| Compound | Symmetry | Case | experiment | Theory | Remark | Result |
|---|---|---|---|---|---|---|
| ordered MoS1.5Se0.5 | - | two-dimensional crystal | - | PET-OMat-S (machine-learned potential) | - | formation energy -0.84 eV/atom |
| Fe3Te3Tl | No. 176 | - | volume = 22.84 Å³/atom (diffraction) | LDA | - | volume 21.4 Å³/atom |
| Sb2In2Se3Te3 | Pm | - | - | r2SCAN+D3(BJ) | doubtful: it includes the strain energy of another functional's geometry | formation energy -0.28 eV/atom |
| ordered SnS1.5Te0.5 | - | two-dimensional crystal, in the unit cell of W2S3Te | - | RPBE | doubtful: the cells may differ in a second way, such as a distortion that only some of them made, so their differences needn't come from the stated change | work function 4.44 eV |
| Na2O4SnSr | No. 187 | uniaxial strain ε = -0.8% along [0001] | - | GGA-PBE | - | mean electron effective mass 0.44 m_e |
| MnP-type iron(III) phosphide | - | - | volume = 11.80 Å³/atom (diffraction) | SevenNet-0 (machine-learned potential) | doubtful: it relaxed to a cell whose proportions differ from the given one's by over 8% | volume 11.4 Å³/atom |
| Na2O2Pt | No. 71 | - | - | GGA-PBE | doubtful | hole mass (harmonic mean over directions) 2.347 m_e |
| zhangpeishanite (BaClF) | - | - | - | HSE06@PBE | - | calculated smallest direct gap 6.872 eV |